DFT results

HSE03 gives Sc2O3 (R-3c) a calculated minimum direct band gap of 5.935 eV. In experiments on Sc2O3 (Ia-3), the band gap is 6.3 eV. PBEsol gives In3Al2BN6 (Cm) a calculated minimum direct band gap of 0.901 eV. HSE06@PBE predicts that MgCdZn2O4 (Pm) (+2% uniaxial strain along [001], other dimensions held) has a calculated minimum direct band gap of 2.349 eV. HSE06@PBE gives ordered Zr0.5Hf0.5O2 (P4/mmm) (10 GPa) a calculated minimum direct band gap of 5.433 eV. HSE06 predicts that Cd3SSeTe (P3m1) has a calculated minimum direct band gap of 0.558 eV. PBEsol gives Cs2PtGe2 (P-3m1) a calculated minimum direct band gap of 0.281 eV. LDA predicts that Mg3Zn2O5 (R-3m) (-3% uniaxial strain along [1-100], other dimensions held) has a calculated minimum direct band gap of 2.619 eV. GW (G0W0 from PBE) predicts that AlBN2 (Pmmn) (6 GPa) has a calculated minimum direct band gap of 5.040 eV. HSE06@PBE gives FeSi-type ruthenium monosilicide (remark: doubtful: the step to a band edge, which was taken from another method's bands, may not hold here) a calculated minimum direct band gap of 0.569 eV. Measurements on it find a band gap of 0.31 eV (activated resistivity). HSE06 gives BaPbTi2O6 (Pmm2) a calculated minimum direct band gap of 3.421 eV. HSE06@PBE gives CaAl2ZrO6 (I-42m) (5 GPa) a calculated minimum direct band gap of 4.662 eV. GW (G0W0 from PBE) gives cubic boron monoarsenide (F-43m) (+3.38% shear, axes [110] and [001]) a calculated minimum direct band gap of 3.647 eV. Measurements on unstrained BAs (F-43m) find a smallest direct gap of 4.12 eV (298 K, ellipsometry). PBEsol predicts that RbNbO3 (Pm) (on the lattice of KNbO3) (remark: doubtful: the cells may differ in a second way, such as a distortion that only some of them made, so their differences needn't come from the stated change) has a calculated minimum direct band gap of 2.305 eV. PBE predicts that ordered Ga0.5Al0.5N (Pmc2_1) (uniaxial [010] strain of -3%) has a calculated minimum direct band gap of 2.835 eV. HSE06 gives ordered Sn0.1875Si0.3125Ge0.5 (Cm) (50% unlike-species pairs, Cm ordering) a calculated minimum direct band gap of 0.633 eV. r²SCAN predicts that rubidium hexafluoroarsenate(V) (R-3) has a calculated minimum direct band gap of 6.646 eV.